{"formula": "C2 Sr1", "sg": "No. 136", "xc": "rev-vdW-DF2", "theoretical smallest direct gap [eV]": 2.502}
{"formula": "Ag2 B2 Se1 Te3", "sg": "No. 5", "case": "-1.5% biaxial strain in the (001) plane", "xc": "r2SCAN0", "theoretical smallest direct gap [eV]": 2.490}
{"formula": "Cd2Br3Cl3", "sg": "C2", "case": "at 1.5 GPa", "xc": "PBEsol", "theoretical smallest direct gap [eV]": 2.421}
{"formula": "BaZrN2", "sg": "P4/nmm", "xc": "MS-B86bl", "theoretical smallest direct gap [eV]": 1.295, "experiment": "smallest direct gap 1.99 eV (298 K, diffuse reflectance)"}